Calculated properties

With PET-MAD-S 1.6 (machine-learned potential), we obtain for tetragonal Au₃In₃N₂P₂ (No. 99) a volume of 19.3 Å³/atom.

With DFT-PBEsol, we obtain for L10 NiCu a volume of 10.8 Å³/atom.

Calculations on trigonal SnGe₆C (No. 156) (under uniaxial strain of +2% in the [0001] direction) with DFT-r2SCAN yield a volume of 21.4 Å³/atom.

Calculations on orthorhombic Sc₃TaO₇ (No. 20) with DFT-PBE yield a volume of 12.0 Å³/atom.

With DFT-PBEsol, we obtain for orthorhombic TiPO₄ (No. 63) (ε_biax = +0.5% in the (010) plane) a volume of 10.7 Å³/atom. As measured, unstrained TiPO4 (Cmcm) has a volume of 11.09 Å³/atom (diffraction).

Calculations on W3MoO12 (P4) (+1% uniaxial strain along [001]) with DFT-PBEsol yield a volume of 13.6 Å³/atom.

Calculations on beta-Sn3N4 (P63/m) (+1% biaxial strain in the (0001) plane) with PET-MAD-S 1.6 (machine-learned potential) yield a volume of 17.0 Å³/atom.

With DFT-PBE, we obtain for BaAl2Si2 (Pnma) (-1.5% biaxial strain in the (001) plane) a volume of 22.9 Å³/atom. In the lab, unstrained BaAl2Si2 (Pnma) shows a volume of 23.16 Å³/atom (298 K, diffraction).

With MACE-MPA-0 (machine-learned potential), we obtain for rhombohedral RuCo₂NiSi₈ (No. 160) (under uniaxial strain of -2% in the [11̄00] direction) a volume of 13.6 Å³/atom.

Calculations on tetragonal HfTa (No. 141) with MACE-MPA-0 (machine-learned potential) (remark: doubtful: it relaxed to a cell whose proportions differ from the given one's by over 8%) yield a volume of 20.2 Å³/atom.

With vdW-DF-cx, we obtain for monoclinic Ag₂PbO₂ (No. 15) (ε_biax = +1.5% in the (001) plane) a volume of 17.1 Å³/atom. When unstrained Ag2PbO2 (C2/c) is measured, the volume is 17.34 Å³/atom (diffraction).

Calculations on orthorhombic NaCuH₂S₂ (No. 49) with DFT-PBE yield a volume of 17.1 Å³/atom.

Calculations on Ga3P2As (P3m1) with DFT (LDA) yield a volume of 20.5 Å³/atom.

Calculations on trigonal TiNiAl (No. 156) with DFT-PBE yield a volume of 14.3 Å³/atom.

With revTPSS, we obtain for orthorhombic Cu₅AuSn₂ (No. 38) a volume of 14.6 Å³/atom.

With DFT-PBEsol, we obtain for Hf2ZrSnS8 (I-42m) a volume of 20.2 Å³/atom.

Calculations on delta-TiN (under uniaxial strain of -1% in the [001] direction) with GFN1-xTB (tight binding) yield a volume of 9.2 Å³/atom. In the lab, unstrained TiN (Fm-3m) shows a volume of 9.49 Å³/atom (diffraction).

With DFT-PBEsol, we obtain for monoclinic TiNbMoSi₆ (No. 3) (ε_biax = +1.5% in the (001) plane) a volume of 14.1 Å³/atom.

Calculations on cubic CaF₂ (No. 225) (ε_biax = -1% in the (001) plane) with DFT-PBE yield a volume of 13.8 Å³/atom. As measured, unstrained CaF2 (Fm-3m) has a volume of 13.50 Å³/atom (100 K, diffraction).

Calculations on rhombohedral Li₈PbO₆ (No. 148) with PET-MAD-S 1.6 (machine-learned potential) yield a volume of 9.2 Å³/atom. When Li8PbO6 (R-3) is measured, the volume is 9.24 Å³/atom (diffraction).

With LAK, we obtain for tetragonal ordered Hf₀.₅Ti₀.₅N (No. 123) a volume of 10.9 Å³/atom.

With AM05, we obtain for CoCu3 (R-3m) a volume of 11.1 Å³/atom.

With PET-OMat-S (machine-learned potential), we obtain for 2H-AlCuO₂ (at p = 3 GPa) a volume of 10.0 Å³/atom. When AlCuO2 (P63/mmc) at ambient pressure is measured, the volume is 9.99 Å³/atom (diffraction).

Calculations on hexagonal MgBi (No. 187) (ε_biax = -2% in the (0001) plane) with DFT-PBEsol yield a volume of 26.2 Å³/atom.